Simulation summary

At the r2SCAN level, PbZrO4 [#88] shows a theoretical band gap of 2.02 eV.

According to HSE06, CdAlAsSe [#160] has a theoretical band gap of 2.02 eV.

When Y1.5In0.5O3 (alloy, Ia-3) is measured, the band gap is 4.7 eV (film, UV-vis transmission). According to r²SCANh, Y3InO6 [R-3] has a theoretical band gap of 5.08 eV.

According to evGW0, Li4Ge2Si3O12 [#167] has a theoretical band gap of 7.92 eV.